Calculated properties

Li2GaAlO4 [C2/m, no. 12], -1.5% (010) biaxial strain
functional: PET-OMAD-S+D3(BJ) (machine-learned potential)
volume: 8.0 Å³/atom

CdZn3S2Se2 [P3m1, no. 156]
functional: Stillinger-Weber (force field)
bulk modulus: 74 GPa

TiZrO4 [P4/mmm, no. 123]
functional: DFT-PBEsol
formation energy: -3.17 eV/atom
measured: TiZrO4 (alloy, Pbcn): formation enthalpy -2024 kJ/mol (298 K, oxide-melt solution calorimetry)

Sr2MgWO6 [P4/mbm]
functional: DFT (LDA)
remark: doubtful: it includes the strain energy of another functional's geometry
formation energy: -2.95 eV/atom

Cd3ZnSe4 [P3m1, no. 156]
functional: WC
volume: 27.0 Å³/atom

Ba3SeTe2 [P-6m2, no. 187]
functional: rev-vdW-DF2
hole mass (harmonic mean over directions): 0.391 m_e
shear modulus (Hill average): 18.02 GPa
Young's modulus (Hill average): 45.72 GPa
elastic constant C11: 51.41 GPa
elastic constant C12: 22.69 GPa

Sn3SiC4 [P-43m, no. 215], +0.5% (001) biaxial strain
functional: DFT-PBEsol
remark: doubtful: the k-points may have missed a band edge, or a crossing of bands
mean electron effective mass: 0.48 m_e

HfZrAs2P2 [Pm, no. 6], uniaxial strain ∥ [100]: +2.4%
functional: DFT-PBE
lattice constant a: 6.837 Å
lattice constant b: 3.587 Å
lattice constant c: 8.877 Å
density: 7.345 g/cm³
mean distance to the nearest neighbour: 2.656 Å
shortest distance from As to its first shell of neighbours: 2.564 Å

MnRuAs [P-62m, no. 189], -3% (0001) biaxial strain
functional: LAK
density of states within about 0.2 eV of the Fermi level: 0.268 states/eV per atom
spin polarisation near the Fermi level: -32.91 %
largest spin moment on one atom: 3.959 μB
energy relative to the unstrained cell: 25.69 meV/atom
mean in-plane stress, positive in tension: -9.415 GPa

Co2SSe [P4mm, no. 99]
functional: PBE+D3(BJ)
density of states within about 0.2 eV of the Fermi level: 0.997 states/eV per atom
mean Fermi velocity: 2.517 10⁵ m/s
spin polarisation near the Fermi level: 25.33 %
largest spin moment on one atom: 0.227 μB

InGa3Al2N6 [P-4m2], -2.25% biaxial strain in the (110) plane
functional: DFT-PBE
volume: 11.7 Å³/atom

Hg4SeTe3 [R3m, no. 160]
functional: DFT-PBEsol
lattice constant a: 4.548 Å
lattice constant c: 44.47 Å
density: 7.906 g/cm³
mean distance to the nearest neighbour: 2.760 Å
shortest distance from Se to its first shell of neighbours: 2.661 Å
longest distance from Se to its first shell of neighbours: 2.731 Å

Zn2SeTe [P3m1, no. 156]
functional: r2SCANh
calculated band gap: 1.50 eV
measured: ZnSe0.5Te0.5 (alloy, F-43m): band gap 2.3 eV

luzonite-type Ga3AlAs4, +1.2% (001) biaxial strain
functional: RPBE+D4
mean electron effective mass: 0.06 m_e

Ba2LiScO4 [P4/mmm], -1% biaxial strain in the (001) plane
functional: DFT-PBEsol
volume: 16.6 Å³/atom

A15 Ta3Sn, -1.2% (001) biaxial strain
functional: DFT-r2SCAN
density of states within about 0.2 eV of the Fermi level: 1.013 states/eV per atom

YMoSi [P4/nmm, no. 129]
functional: DFT-PBEsol
calculated band gap: 0.00 eV

CdNiS2 [R3m, no. 160]
functional: PET-OMat-S (machine-learned potential)
shear modulus (Hill average): 10.84 GPa
Young's modulus (Hill average): 30.81 GPa
elastic constant C11: 87.80 GPa
elastic constant C12: 54.69 GPa
elastic constant C13: 50.12 GPa
elastic constant C33: 105.8 GPa

HfSn3O8 [Pmmm, no. 47], under an applied pressure of 1.5 GPa
functional: DFT-r2SCAN
mean electron effective mass: 0.22 m_e

gallium antimonide (GaSb)
functional: DFT-PBEsol
Vickers hardness (empirical estimate): 4.644 GPa
longitudinal speed of sound in a polycrystal: 4.067 km/s
transverse speed of sound in a polycrystal: 2.351 km/s
elastic Debye temperature: 254.2 K
measured: Knoop hardness 4.41 GPa, longitudinal speed of sound 4.26 km/s (298 K), transverse speed of sound 2.52 km/s, Debye temperature 270 K (ZnS type)

GeSi4C5 [I-4m2, no. 119]
functional: DFT-PBE
remark: doubtful
mean electron effective mass: 0.30 m_e

Pd5NiTe6 [P-3m1], on the lattice of Cr5NiTe6
functional: DFT-PBE
density of states within about 0.4 eV of the Fermi level: 0.596 states/eV per atom

GaAlBN3 [Cm, no. 8], under an applied pressure of 8 GPa
functional: r2SCAN+D3(BJ)
lattice constant a: 10.32 Å
lattice constant b: 2.786 Å
lattice constant c: 8.551 Å
density: 4.652 g/cm³
mean distance to the nearest neighbour: 1.689 Å
shortest distance from N to its first shell of neighbours: 1.472 Å

TiMo3Se4Te4, sheet
functional: PBEsol+SOC
density of states within about 0.2 eV of the Fermi level: 0.383 states/eV per atom